Simulation summary

Q: What does r2SCAN give for cubic rubidium borohydride [F-43m]?
A: The magnetization M is 0.00 μ_B/atom.

Q: What does r2SCAN+rVV10 give for cubic Zr3CdN (zirconium cadmium nitride) [Pm-3m]?
A: The E_form is -0.93 eV atom⁻¹.

Task: estimate the PBEsol, at 300 K with vibrations result for TiP-type zirconium monoarsenide.
Answer: atomic volume at 300 K with phonon contributions (PBEsol) 20.02 Å^3/atom
As measured, ZrAs (P63/mmc) has a volume of 20.16 Å³/atom (diffraction).

Q: What does r2SCAN give for cubic ordered K0.25Na0.75Cl [Pm-3m]?
A: The E_form is -2.08 eV atom⁻¹.

Task: estimate the PBEsol result for tetragonal LuMgPdIn4 intermetallic [P4/mmm].
Answer: phonon-limited electrical resistivity at 300 K in the lowest-resistivity direction 10.46 micro-ohm cm, ratio of the resistivity along the least conductive direction to that along the most conductive 1.69, Ziman resistivity ρ_e-ph at T = 77 K 2.40 micro-ohm cm, phonon-limited temperature coefficient of resistivity α (300 K) 0.35 % per K, Drude transport lifetime τ_tr at T = 300 K 14.3 fs and unscreened plasma energy ħω_p calculated with the PBEsol functional 5.31 eV

Q: What does r2SCAN give for cubic AcPt2 intermetallic [Fd-3m]?
A: The V/N is 21.1 Å^3/atom.

Q: What does r2SCAN give for orthorhombic Na4CdO3 (sodium cadmium oxide) [Imm2]?
A: The computed bandgap is 1.70 eV.

Task: estimate the r2SCAN result for orthorhombic Ca2NiSe (calcium nickel selenide) [Cmcm].
Answer: bandwidth of hyperbolic dispersion 0.12 eV, C*_ab 3, L* 62, redness (a*) 2, CIELAB b* 1 and smallest principal value of ħω_p 0.36 eV

Task: estimate the r2SCAN+rVV10 result for orthorhombic ThAsTe2 [Cmcm].
Answer: magnetization M 0.00 μ_B/atom

Task: estimate the r2SCAN, for the best-conducting or the mean polarisation result for Bi2Sb [P-3m1].
Answer: lowest plasmon energy ħω_p (highest-conductivity or averaged polarization) 5.25 eV

Q: What does r2SCAN give for Pd4H3 [R-3m]?
A: The E_form is -0.06 eV atom⁻¹.

Task: estimate the r2SCAN result for tetragonal CaAu2Si2 (calcium gold silicide) [I4/mmm].
Answer: E_form -0.51 eV atom⁻¹

Q: What does r2SCAN give for Li3Br2Cl [P-3m1]?
A: The mass density is 3.10 g/cc, the energy above the convex hull of competing phases is 14 meV/atom and the cohesive energy is 3.29 eV atom⁻¹.

Q: What does r2SCAN, of the electrons alone, at long wavelengths give for monoclinic NaSeO2F [Cc]?
A: The optical index n is 1.659 and the birefringence is 0.092.

Task: estimate the r2SCAN+rVV10 result for CsKSe3 [Cmc21].
Answer: V/N 34.1 Å^3/atom

Q: What does r2SCAN give for monoclinic K4LiNb3O10 (potassium lithium niobium oxide) [Cm]?
A: The E_form is -2.54 eV atom⁻¹.

Task: estimate the r2SCAN result for tetragonal Cs3Rh6Pb2Bi4 intermetallic [I4/mmm].
Answer: degree of current spin polarization (negative when minority-spin dominated) 0.0 %, lowest Drude plasma frequency in any crystal direction 0.99 eV, ω_p (maximum over directions) 3.32 eV, ρλ 36.0 10⁻¹⁶ Ω m², best-axis ρλ product 25.2 10⁻¹⁶ Ω m² and ρ_0λ along the worst transport axis 241.5 10⁻¹⁶ Ω m²

Q: What does r2SCAN give for CuScS2 [R-3m]?
A: The computed lowest direct bandgap is 2.11 eV.
In the lab, CuScS2 (P3m1) shows a smallest direct gap of 2.3 eV (optical absorption).

Q: What does r2SCAN give for orthorhombic Y3Os2Ge3 (yttrium osmium germanide) [Cmcm]?
A: The V/N is 20.1 Å^3/atom.

Task: estimate the r2SCAN+rVV10 result for trigonal CsCoTi2O6 (cesium cobalt titanium oxide) [P-31m].
Answer: E_form -2.65 eV atom⁻¹

Q: What does HSE06 with spin-orbit coupling give for orthorhombic Li3AlAs2 (lithium aluminum arsenide) [Ibam]?
A: The minimum direct gap minus fundamental gap from HSE06 with spin-orbit coupling is 0.31 eV and the E_g(HSE06) − E_g(HSE06+SOC) is 0.05 eV.

Q: What does r2SCAN give for hexagonal Li3As (lithium arsenide) [P63/mmc]?
A: The electron DOS mass is 0.49 m_0, the smallest principal value of the conduction-band effective mass tensor is 0.24 m_0, the heaviest principal electron mass is 0.36 m_0, the interband spacing to the next-higher band at the electron band edge is 4.57 eV, the valence-band DOS effective mass is 1.78 m_0 and the hole effective mass in the lightest direction is 0.74 m_0.

Q: What does HSE06 give for NaIn2AlF6 [Fm-3m]?
A: The computed bandgap is 4.23 eV.

Q: What does HSE06 give for trigonal CsCu3Se2 (cesium copper selenide) [P-3m1]?
A: The E_form is -0.62 eV atom⁻¹.